Q: What does PET-OMAD-S (machine-learned potential) give for CdTe (cadmium telluride) (uniaxially strained by +1% along [001], zero transverse strain)?
A: The lowest optical phonon at the zone centre (negative if imaginary) is 140.7 cm⁻¹.

Q: What does SCAN give for WMoN2 in P-3m1 (remark: doubtful: it includes the strain energy of another functional's geometry)?
A: The energy relative to the P-6m2 order with 12% unlike pairs is -3.101 meV/atom.

Q: What does PBEsol give for NaYS2 (sodium yttrium sulfide) in R-3m?
A: The volume is 22.1 Å³ per atom.
When NaYS2 (R-3m) is measured, the volume is 22.49 Å³/atom (302 K, diffraction).

Q: What does PBEsol give for Ge3Si3N8 in C2 (remark: doubtful)?
A: The hole mass (harmonic mean over directions) is 1.400 m_e.